Calculated properties

scheelite SrWO4 (space group I41/a)
functional: PBE
highest phonon at Γ with LO-TO splitting: 899 cm⁻¹

rhombohedral antimony triiodide, using the r2SCAN-rVV10 relaxed structure
functional: QSGW
calculated band gap: 3.29 eV
measured: band gap = 2.2 eV

cubic cesium lead chloride
functional: BLYP
lattice constant a: 5.845 Å
measured: a = 5.599 Å (cubic perovskite, above 47 C)

In₃CuK₂Se₆ (space group C2/c, monoclinic)
functional: r²SCAN+rVV10
formation energy: -0.91 eV/atom

hetaerolite (zinc manganite)
functional: vdW-DF2
volume: 11.7 Å³/atom
measured: volume = 10.80 Å³/atom (diffraction)

violet tungsten oxide (W₁₈O₄₉) (space group P2/m, monoclinic)
functional: optB86b-vdW
formation energy: -2.28 eV/atom
measured: formation enthalpy = -13800 kJ/mol (monoclinic)

sphene (calcium titanium silicate) (space group C2/c, monoclinic)
functional: revTPSS
calculated band gap: 3.17 eV

Al2W3O12 (space group Pbcn)
functional: PBE+D3
remark: D3 may have made this false
lattice constant a: 12.638 Å
lattice constant b: 9.116 Å
lattice constant c: 9.196 Å

cubic barium zirconate (space group Pm-3m, cubic)
functional: optB88-vdW
elastic constant C33: 308 GPa
elastic constant C44: 86.6 GPa
elastic constant C66: 86.6 GPa

corundum-type Mg4Ta2O9 (space group P-3c1), on the r2SCAN structure
functional: G0W0 from r²SCAN, plus r²SCAN's shift by spin-orbit coupling
calculated band gap: 6.88 eV

AgCs₂F₄ (space group Cmce, orthorhombic)
functional: HSE06+D3
formation energy: -2.21 eV/atom

rhombohedral cesium germanium chloride
functional: RPBE
remark: it relaxed far from the starting structure
calculated least direct gap: 3.31 eV

ZnGdCsTe₃ (space group Cmcm, orthorhombic)
functional: optB88-vdW
lattice constant a: 4.448 Å
lattice constant b: 16.720 Å
lattice constant c: 11.778 Å
measured: a = 4.416, b = 16.715, c = 11.699 Å (153 K, X-ray diffraction, on the paper's own axes)

L12 Pt₃Co
functional: PBEsol
elastic constant C33: 370 GPa
elastic constant C44: 134 GPa
elastic constant C66: 134 GPa
measured: C44 = 102 GPa (L12 ordered (Cu3Au type), single crystal, 300 K, inelastic neutron scattering)

Mn3Si (space group Fm-3m)
functional: LDA
volume: 10.4 Å³/atom
measured: volume = 11.71 Å³/atom (diffraction)

indium hydroxide (In(OH)₃) (space group R-3, rhombohedral)
functional: LAK
volume: 9.3 Å³/atom

spinel-type potassium tetracyanozincate
functional: vdW-DF2
calculated least direct gap: 6.11 eV

hexagonal phosphorus pentoxide (space group R3c, rhombohedral)
functional: B3LYP
calculated least direct gap: 8.09 eV

CuCrO2 (space group R-3m)
functional: r2SCAN
elastic constant C33: 498 GPa
elastic constant C44: 32.3 GPa
elastic constant C66: 76.8 GPa
measured: C33 = 470 GPa (experimental value quoted from Aktas et al.)

rock-salt KBr (space group Fm-3m)
functional: vdW-DF2
elastic constant C33: 39.5 GPa
elastic constant C44: 5.1 GPa
elastic constant C66: 5.1 GPa
measured: C44 = 5.05 GPa (adiabatic)

RuB2-type osmium diboride
functional: HSEsol
bulk modulus: 350 GPa
measured: bulk modulus = 365 GPa (X-ray diffraction under pressure)

ZrCuRbS₃ (space group Cmcm, orthorhombic)
functional: PBE+D3
volume: 21.9 Å³/atom

mercury telluride (HgTe) (space group F-43m, cubic)
functional: HSE06, corrected for spin-orbit coupling
calculated band gap: 0.00 eV
measured: band gap = 0 eV (a semimetal, at an unstated temperature)

Ag₂Sc (space group I4/mmm, tetragonal)
functional: PET-OMATPES (a learned potential that was trained on r²SCAN), at its own relaxed structure and not DFT's
volume: 18.6 Å³/atom